{"compound": "RhSbS3", "space_group": "P21/m", "method": "mTASK", "remark": "doubtful: the gap is so narrow that the bands may be inverted", "hole conductivity effective mass (directional harmonic mean) [mₑ]": 0.744}
{"compound": "Fe2Co3Ni2 (100) surface", "space_group": "C2/m", "system": "11.5 Å film", "method": "DFT (r2SCAN)", "workfunction [eV]": 4.09}
{"compound": "ordered In0.75Ga0.25As0.5Sb0.5", "space_group": "C2/m", "method": "DFT (PBEsol)", "formation enthalpy [eV/atom]": -0.01}
{"compound": "PtCoO2 delafossite", "system": "W at the Pt position (WPt), 1 in 7", "method": "DFT (PBEsol)", "N(E) within ~0.4 eV of EF [states/eV per atom]": 0.423, "spin polarisation near the Fermi level [%]": 10.68, "total magnetization of the cell [μB]": 1.299}
{"compound": "HfZrTi4N6", "space_group": "P3m1", "system": "neutral N vacancy (site 5 of 6), 48-atom cell", "method": "r2SCAN+SOC", "N(E) within ~0.4 eV of EF [states/eV per atom]": 0.388}
{"compound": "calcium stannate (10-11) surface", "space_group": "R-3", "system": "4.5 Å film", "method": "hybrid DFT (HSE06)", "theoretical VBM–CBM gap [eV]": 3.87, "lab value": "bulk CaSnO3 (R-3): band gap 4.4 eV (powder, optical absorption)"}
{"compound": "Ti2In5 (100) surface", "space_group": "P4/mbm", "system": "14.9 Å film", "method": "HSEsol", "N(E) within ~0.2 eV of EF [states/eV per atom]": 0.607}
{"compound": "marcasite FeS2", "space_group": "Pnnm", "system": "(100) surface, 8.8 Å film", "method": "DFT (r2SCAN)", "remark": "doubtful", "workfunction [eV]": 4.75}